Crystal & Symmetry & System & Functional & Remark & Result & expt. \\
\hline
Bi5Si3 & Pm-3m & - & RPBE & doubtful & density of states within about 0.4 eV of the Fermi energy 0.506 states/eV per atom & - \\
SnTe2 & I4_1/amd & V_{Te}× center, 24 atoms per supercell & PBEsol & - & density of states within about 0.4 eV of the Fermi energy 0.574 states/eV per atom & - \\
SrCaCrReO6 & F-43m & - & PBE & doubtful & density of states within about 0.4 eV of the Fermi energy 0.229 states/eV per atom; spin polarization ratio near the Fermi energy -83.54 %; highest spin magnetic moment among all atomic sites 1.978 Bohr magnetons & - \\
RuIrO4 & P-42_1m & Al_{Ru} center, 1 in every 4 substituted & BLYP & - & density of states within about 0.4 eV of the Fermi energy 0.512 states/eV per atom & - \\
Ru3Ga & P6_3/mmc & - & LDA (VWN) & - & density of states within about 0.4 eV of the Fermi energy 1.290 states/eV per atom & - \\
half-Heusler LiAlGe & - & - & PBEsol & - & density of states within about 0.4 eV of the Fermi energy 0.043 states/eV per atom & - \\
ZrSeTe & P-6m2 & As substituting for Se, 1 in 8 & LDA & - & density of states within about 0.4 eV of the Fermi energy 0.452 states/eV per atom & - \\
CSi3 & R3m & - & MS2 & doubtful & density of states within about 0.4 eV of the Fermi energy 0.198 states/eV per atom & - \\
Cu3P & P-3c1 & V_{Cu}× center (next to 9 Cu and 3 P), 24 atoms per supercell & PBE & - & density of states within about 0.4 eV of the Fermi energy 0.190 states/eV per atom & - \\
YTi2Ga4 & I4/mmm & - & LDA & - & density of states within about 0.4 eV of the Fermi energy 0.781 states/eV per atom & - \\
Al2Cu & P-3m1 & Sn substituting for Al, 1 in 18 & optB88-vdW & - & density of states within about 0.4 eV of the Fermi energy 0.259 states/eV per atom & - \\
breithauptite (NiSb) & P63/mmc & Sn substituting for Sb, 1 in 16 & vdW-DF-cx & - & density of states within about 0.4 eV of the Fermi energy 0.523 states/eV per atom & - \\
δ-MoN & P6_3mc & O_{N} center (site 2 of 2), 1 in every 16 substituted & PBEsol & - & density of states within about 0.4 eV of the Fermi energy 0.378 states/eV per atom & - \\
TaNbS2Se2 & P-6m2 & neutral Se vacancy, 24-atom cell & PBEsol & doubtful & density of states within about 0.4 eV of the Fermi energy 0.527 states/eV per atom & - \\
HfTi2N3 & C2/c & - & SCAN & - & density of states within about 0.4 eV of the Fermi energy 0.393 states/eV per atom & - \\
TiHfCN & R3m & Zr_{Hf} center, 1 in every 7 substituted & PBEsol & - & density of states within about 0.4 eV of the Fermi energy 0.289 states/eV per atom & - \\
HfTa2Si9C12 & P31m & - & PBE & - & density of states within about 0.4 eV of the Fermi energy 0.202 states/eV per atom; E_mix (ref. TaSi3C4 and HfSi3C4, both P3m1) 0.825 meV per atom & - \\
CoAu & P4/mmm & - & PBE & - & density of states within about 0.4 eV of the Fermi energy 1.320 states/eV per atom; spin polarization ratio near the Fermi energy -76.71 %; highest spin magnetic moment among all atomic sites 1.819 Bohr magnetons; Drude plasma energy ħω_p averaged over directions 6.394 eV; in-plane Drude plasma frequency 6.388 eV; ħω_p,c 6.405 eV & - \\
Si6GeC2Sn3 & Cm & - & r2SCAN & doubtful & density of states within about 0.4 eV of the Fermi energy 0.277 states/eV per atom & - \\
SrPt2 & Fd-3m & H_{i}× center, 24 atoms per supercell & PW91 & - & density of states within about 0.4 eV of the Fermi energy 0.540 states/eV per atom & - \\
Nb2WMoS8 & Pmm2 & Ta_{Nb} center (site 1 of 2), 1 in every 8 substituted & GFN1-xTB (tight binding) & - & density of states within about 0.4 eV of the Fermi energy 0.636 states/eV per atom & - \\
Hf2Te3S3 & - & ultrathin sheet & WC & - & density of states within about 0.4 eV of the Fermi energy 0.199 states/eV per atom & - \\
Ba2FeNbO6 & P4/mmm & - & PBEsol & not the ground state & density of states within about 0.4 eV of the Fermi energy 0.233 states/eV per atom; spin polarization ratio near the Fermi energy -36.69 %; highest spin magnetic moment among all atomic sites 3.105 Bohr magnetons & - \\
NbSTe & - & sheet & PBE & doubtful: the average over energy may be far from the value at the Fermi level itself, and can even change the other way & density of states within about 0.4 eV of the Fermi energy 0.765 states/eV per atom & - \\
NiAl3 & Cmmm & V_{Al}× center (next to 10 Al and 2 Ni), 32 atoms per supercell & PBEsol & - & density of states within about 0.4 eV of the Fermi energy 0.436 states/eV per atom & - \\
face-centered cubic Co & - & - & PBEsol & - & density of states within about 0.4 eV of the Fermi energy 1.103 states/eV per atom; spin polarization ratio near the Fermi energy -71.51 %; highest spin magnetic moment among all atomic sites 1.744 Bohr magnetons & Co (cubic close-packed (fcc), nanocrystalline, Fm-3m): ordered moment = 1.8 μB (film, 21.6 nm, for Co, 300 K, SQUID magnetometry) \\
TaNb2N3 & P-62m & V_{Ta}× center, 36 atoms per supercell & PBEsol & - & density of states within about 0.4 eV of the Fermi energy 0.216 states/eV per atom & - \\
Ti3N2 & R-3c & C_{N} center, dopant: C, 25% & PBEsol & - & density of states within about 0.4 eV of the Fermi energy 0.576 states/eV per atom & - \\
Cu3Au-type HfIr3 & - & Ti_{Hf} center, 1 in every 8 substituted & PBE & - & density of states within about 0.4 eV of the Fermi energy 0.722 states/eV per atom & - \\
In2GaAs2Sb & P3m1 & - & PBEsol & - & density of states within about 0.4 eV of the Fermi energy 0.090 states/eV per atom & - \\
face-centered cubic Pt & - & N_{i}× center, 27 atoms per supercell & RPBE & - & density of states within about 0.4 eV of the Fermi energy 1.258 states/eV per atom & - \\
Li2CdSiGe2 & R3m & - & r2SCAN & - & density of states within about 0.4 eV of the Fermi energy 0.200 states/eV per atom & - \\